DFT results

- body-centered cubic niobium metal: DFT-PBE density of states within about 0.2 eV of the Fermi level 1.538 states/eV per atom, mean Fermi velocity 5.524 10⁵ m/s, Drude plasma energy (mean over directions) 9.100 eV, resistivity times mean free path, ρλ (mean over directions) 3.953 10⁻¹⁶ Ω m² [measured: plasma energy = 7.21 eV (from infrared Drude fit, optical), product of resistivity and mean free path = 3.7 10⁻¹⁶ Ω m² (the empirical constant of Goodman and Kuhn)]
- FePtNiGa in F-43m: DFT-r2SCAN density of states within about 0.2 eV of the Fermi level 0.803 states/eV per atom, mean Fermi velocity 3.533 10⁵ m/s, spin polarisation near the Fermi level -48.77 %, largest spin moment on one atom 3.228 μB